VNbCN (P4/nmm) was studied in vdW-DF-C09 (remark: doubtful: it includes the strain energy of another functional's geometry), where its formation energy equals -1.01 eV per atom.

Within HSE, K3ZnF6 (P-1) (under biaxial strain of -3% in the (001) plane) is found to have an energy relative to the unstrained cell of 3.786 meV/atom and a mean in-plane stress, positive in tension of -1.248 GPa.

Be2CuInTe4 (I-42m) was studied in GGA-PBEsol, where its hole mass (harmonic mean over directions) equals 0.217 m_e, its shear modulus (Hill average) equals 27.86 GPa, its Young's modulus (Hill average) equals 71.58 GPa, its elastic constant C11 equals 80.34 GPa and its elastic constant C12 equals 42.33 GPa.

BeTe (P42/mnm) was studied in GGA-PBEsol, where its volume equals 23.1 Å³ per atom.

Within r²SCAN, SrSi4O9 (P-6c2) is found to have a hole mass (harmonic mean over directions) of 2.001 m_e and a highest zone-centre vibration of the computed cell of 1180 cm⁻¹.

Within HSEsol, VCo (Pm-3m) is found to have a magnetic moment of 1.00 μB per atom.

TiRu2Al3 (Pm) was studied in r2SCAN+SOC, where its volume equals 14.7 Å³ per atom.

Within GGA-PBEsol, InPO4 (I-4) is found to have a shear modulus (Hill average) of 8.54 GPa, a Young's modulus (Hill average) of 22.07 GPa, an elastic constant C11 of 34.97 GPa, an elastic constant C12 of 0.99 GPa and an elastic constant C13 of 15.66 GPa.

Within HSE, InGa2PSb2 (Cm) is found to have a theoretical band gap of 0.46 eV.

Within HISS+SOC, CaLaAgTe3 (P2_1/m) is found to have a theoretical band gap of 1.28 eV.

CaSnSi2O7 (C2) was studied in GGA-PBEsol, where its formation energy equals -2.65 eV per atom.

Experimentally, AlZr3 (Pm-3m) has a volume of 21.18 Å³/atom (diffraction). Within EAM (force field), AlZr3 (Pmm2) is found to have a volume of 22.3 Å³ per atom.

Ba2PI (R3m) was studied in PET-OMAD-S (machine-learned potential), where its formation energy equals -1.46 eV per atom.

AlTe (R3m) (6 GPa) was studied in r2SCAN+D3(BJ), where its change in volume equals -13.87 %.

MgAuZn2Se4 (I-42m) was studied in PET-OMAD-S (machine-learned potential), where its formation energy equals -0.53 eV per atom.

Within optB88-vdW, SrCaPt2Ge2Si4 (Amm2) is found to have a density of states within about 0.4 eV of the Fermi level of 0.315 states/eV per atom.

MoSi (P2_13) was studied in MGGAC, where its density of states within about 0.2 eV of the Fermi level equals 0.615 states/eV per atom.

Within WC, BaZnAlSi2 (I-4m2) is found to have a density of states within about 0.2 eV of the Fermi level of 0.410 states/eV per atom.

Sr4Ag2N (I4/mmm) was studied in PET-OMat-S (machine-learned potential), where its lowest optical phonon at the zone centre (negative if imaginary) equals 52.67 cm⁻¹.

Within r²SCAN, Ti4Pt4Si3Ge (P-43m) is found to have a formation energy of -1.05 eV per atom.

Within r2SCAN-L, Cu3Co (Pmmm) is found to have a volume of 11.6 Å³ per atom.

Hf4InB2P (P-6m2) was studied in r²SCAN, where its formation energy equals -0.76 eV per atom.

Within MACE-MPA-0 (machine-learned potential), LaPdNi4 (Cmmm) is found to have a volume of 15.4 Å³ per atom.

YSH (P-6m2) (+0.8% biaxial strain in the (11-20) plane) was studied in r²SCAN, where its lattice constant a equals 3.763 Å, its lattice constant c equals 3.777 Å, its density equals 4.398 g/cm³, its mean distance to the nearest neighbour equals 2.398 Å, its shortest distance from S to its first shell of neighbours equals 2.868 Å and its longest distance from S to its first shell of neighbours equals 2.885 Å.